Simulation summary

formula, symmetry, case, observed, theory, remark, result
hexagonal TaTlSe₂, P6̄m2, -, -, r²SCAN, -, volume 23.2 Å³/atom
tetragonal GaBa₂As₂I, P4̄m2, -, -, r²SCAN, -, formation energy -1.22 eV/atom
InTiTaN4, Ima2, -, -, r²SCAN, -, "electronic permittivity 9.66; lowest optical vibration at Γ 24 cm⁻¹; highest vibration at Γ, with the longitudinal shift 812 cm⁻¹; mean frequency of the polar vibrations 25 cm⁻¹"
tetragonal AuLaSi, I4₁md, -, -, anisotropic Eliashberg theory in PBEsol, -, superconducting temperature by anisotropic Eliashberg theory 3.9 K
trigonal YGeAsO₆, P312, -, -, HSE06, -, calculated least direct gap 6.38 eV; density 5.48 g/cm³
tetragonal CdBeSi₂As₄, I4̄, -, -, r²SCAN+rVV10, -, static dielectric constant 12.3
Ba2N3, P-1, "wavelength: 633, thickness: 10", -, r²SCAN, -, least plasma energy over polarisations 0.84 eV; width of the clear window above the lowest plasmon 0.00 eV; reflectance at 633 nm 58 %; plasmonic quality −ε1/ε2 at 633 nm 0.65; lightness L* 74; redness a* 3
trigonal LaSrNaI₆, P3̄1c, -, -, r²SCAN, -, magnetic moment 0.00 μB/atom
cubic GaIrSi, F4̄3m, "wavelength: 532, thickness: 10", -, PBEsol, -, least plasma energy over polarisations 7.54 eV; reflectance at 532 nm 37 %; plasmonic quality −ε1/ε2 at 532 nm 0.00; lightness L* 71; redness a* 18; yellowness b* -9
monoclinic BaTeF₆, Pm, -, BaTeF6 (Fdd2): volume = 16.11 Å³/atom (diffraction), r²SCAN, -, volume 16.2 Å³/atom
tetragonal ZnMgSe₂, P4̄m2, -, -, r²SCAN+rVV10, -, volume 24.2 Å³/atom
rock-salt ThC, Fm-3m, -, "resistivity = 25 μΩ cm (NaCl type, 298 K)", PBEsol, -, resistivity at 300 K 34.2 μΩ cm
hexagonal NaAs₃F₁₀, P6₃, -, -, r²SCAN, without LO-TO splitting, highest zone-center phonon 668 cm-1
tetragonal Nb₂SrBaO₆, P4/mmm, -, -, "r²SCAN, for the best-conducting or the mean polarisation", -, energy of the lowest plasmon for the best-conducting or the mean polarisation 2.17 eV
cubic perovskite barium zirconium oxide, -, -, volume = 14.73 Å³/atom (diffraction), r²SCAN, -, volume 14.9 Å³/atom
trigonal WB₂Se₃S, P3m1, -, -, r²SCAN+rVV10, -, density 6.44 g/cm³; energy above competing phases 39 meV/atom; cohesive energy 5.01 eV/atom